First-principles data

compound & symmetry & system & theory & remark & result & expt. \\
\hline
rhombohedral NiCoSi$_{4}$ & R$\bar{3}$m & +3% uniaxial strain along [0001] & rev-vdW-DF2 & - & density of states within about 0.2 eV of the Fermi energy 0.200 states/eV per atom; strain energy E$_{s}$ 7.643 meV atom⁻¹; applied uniaxial stress (σ > 0 for tension) 6.164 GPa & - \\
cubic cobalt & Fm$\bar{3}$m & - & DFT-PBE & - & density of states within about 0.2 eV of the Fermi energy 1.140 states/eV per atom; mean Fermi speed 3.800 10⁵ m/s; spin polarisation of the electronic states near the Fermi level -73.67 %; largest atomic spin magnetic moment 1.697 μB & Co (cubic close-packed (fcc), nanocrystalline, Fm-3m): ordered moment 1.8 μB (film, 21.6 nm, for Co, 300 K, SQUID magnetometry) \\
bcc tantalum & - & - & WC & - & density of states within about 0.2 eV of the Fermi energy 1.320 states/eV per atom; mean Fermi speed 6.062 10⁵ m/s & - \\
TaW2Mo2C5 & P3m1 & at 4.5 GPa & DFT-PBE & - & density of states within about 0.2 eV of the Fermi energy 0.282 states/eV per atom & - \\
antiperovskite Mn3AlN & Pm-3m & - & DFT-PBEsol & - & density of states within about 0.2 eV of the Fermi energy 0.619 states/eV per atom; spin polarisation of the electronic states near the Fermi level -25.83 %; largest atomic spin magnetic moment 0.931 μB & - \\
cubic Pd$_{6}$FeMn & Fm$\bar{3}$m & on the lattice of MnFeNi6 & DFT-PBEsol & - & density of states within about 0.2 eV of the Fermi energy 0.857 states/eV per atom; largest atomic spin magnetic moment 3.205 μB & - \\
NbSTe & P-6m2 & +3.6% shear strain between [1-100] and [0001] & r²SCAN+rVV10 & - & density of states within about 0.2 eV of the Fermi energy 1.083 states/eV per atom & - \\
rhombohedral NiRuTa$_{2}$Si$_{2}$ & R$\bar{3}$m & - & DFT-PBE & doubtful & density of states within about 0.2 eV of the Fermi energy 0.234 states/eV per atom & - \\
tetragonal Ru$_{5}$Nb$_{2}$Ta$_{2}$Ti & P4/mmm & -1.5% biaxial strain in the (001) plane & DFT (LDA) & - & density of states within about 0.2 eV of the Fermi energy 0.859 states/eV per atom & - \\
orthorhombic NiFe$_{3}$B$_{2}$ & Fmm2 & +2.25% shear strain between [001] and [100] & DFT-PBEsol & - & density of states within about 0.2 eV of the Fermi energy 0.731 states/eV per atom; spin polarisation of the electronic states near the Fermi level -16.81 %; largest atomic spin magnetic moment 2.005 μB; strain energy E$_{s}$ 1.830 meV atom⁻¹; shear stress σ$_{s}$ 2.964 GPa & - \\
monoclinic In$_{4}$ISe$_{2}$S & Cm & at 1 GPa & rev-vdW-DF2 & - & density of states within about 0.2 eV of the Fermi energy 0.463 states/eV per atom & - \\
rhombohedral Hf$_{2}$Pb$_{3}$C$_{3}$Sn$_{2}$ & R3m & - & AM05 & - & density of states within about 0.2 eV of the Fermi energy 0.524 states/eV per atom & - \\